Computed values

## Y3TaO7 in C2221
DFT-PBEsol results
volume: 13.1 Å³ per atom
lab value: volume = 13.17 Å³/atom (diffraction)

## HfPdAgCd in F-43m
DFT-PBEsol results
volume: 17.6 Å³ per atom